DFT results

HSE06 gives hexagonal GaP a calculated band-gap energy of 2.17 eV. Measurements on GaP (wurtzite, P63mc) find a band gap of 2.13 eV (nanostructure, 4 K). HSE06+D3(BJ) gives Ga2SSe in R3m, no. 160 (-1% uniaxial strain along [1-100]) a calculated min. direct gap of 2.169 eV, an energy relative to the unstrained structure of 0.743 meV per atom and a σ_uniaxial (tensile > 0) of -1.075 GPa.